First-principles data

At the DFT (LDA) level, YLa in P-6m2 (+2.4% (0001) biaxial strain) shows an average volume per atom of 32.4 Å³ per atom. At the DFT-PBEsol level, Nb3HfO8 in Immm shows an average volume per atom of 11.9 Å³ per atom. At the rigid-ion Morse (force field) level, TiSiO4 in Pmma (+1.5% (001) biaxial strain) shows an average volume per atom of 20.2 Å³ per atom. According to DFT-PBE, RuTlK2F6 in Fm-3m has an average volume per atom of 19.6 Å³ per atom. At the DFT-PBEsol level, NiAs-type TiS shows an average volume per atom of 14.3 Å³ per atom. In experiments on TiS (P63/mmc), the volume is 15.18 Å³/atom (diffraction). At the SevenNet-0+D3(BJ) (machine-learned potential) level, MgB2Cl8 in P-3m1 shows an average volume per atom of 24.7 Å³ per atom. According to DFT-PBEsol, Mo2WSi6 in C222 (-1.5% (010) biaxial strain) has an average volume per atom of 13.0 Å³ per atom. According to DFT-r2SCAN, fluorite-type SnO2 has an average volume per atom of 10.9 Å³ per atom. Measurements on SnO2 (P42/mnm) find a volume of 11.92 Å³/atom (diffraction).